DFT results

1. rhombohedral MnPt [R-3m, rhombohedral]: DFT (r2SCAN) (remark: not the ground state; doubtful; without LO-TO splitting) highest zone-center phonon frequency 302 cm-1
2. orthorhombic AlSiYZn2 [Imm2, orthorhombic]: HSEsol (remark: without LO-TO splitting) highest zone-center phonon frequency 387 cm-1
3. orthorhombic LaNiO3 [Imma, orthorhombic], [010], [001] shear strain component = +1.5%: DFT (PBEsol) (remark: without LO-TO splitting) highest zone-center phonon frequency 606 cm-1
4. CuLuSe2 [P3m1]: hybrid DFT (HSE06) (remark: without LO-TO splitting) highest zone-center phonon frequency 231 cm-1
5. orthorhombic ordered MgS0.2Se0.8 [Immm, orthorhombic]: PET-OMat-S (machine-learned potential) (remark: without LO-TO splitting) highest zone-center phonon frequency 305 cm-1
6. tetragonal Cs2F4Sr [I4/mmm, tetragonal], at p = 4 GPa: hybrid DFT (HSE06) (remark: without LO-TO splitting) highest zone-center phonon frequency 428 cm-1
7. hexagonal AsAuSr [P-6m2, hexagonal]: DFT (r2SCAN) (remark: without LO-TO splitting) highest zone-center phonon frequency 156 cm-1
8. Na2TeO3 [P321]: DFT (r2SCAN) (remark: without LO-TO splitting) highest zone-center phonon frequency 770 cm-1
9. Na2AcLuS4 [P2/m]: MACE-MPA-0+D3(BJ) (machine-learned potential) (remark: without LO-TO splitting) highest zone-center phonon frequency 286 cm-1
10. 2H-gallium phosphide, at p = 1.5 GPa: DFT (r2SCAN) (remark: without LO-TO splitting) highest zone-center phonon frequency 383 cm-1; vs experimental value: GaP (zincblende, F-43m) at ambient pressure: highest zone-centre phonon = 365 cm⁻¹ (quoted experimental phonon frequency)
11. trigonal CInNSi [P3m1, trigonal]: DFT (PBEsol) (remark: without LO-TO splitting) highest zone-center phonon frequency 805 cm-1
12. tetragonal CuIn2Pd [P4/mmm, tetragonal]: PET-OMat-S (machine-learned potential) (remark: without LO-TO splitting) highest zone-center phonon frequency 160 cm-1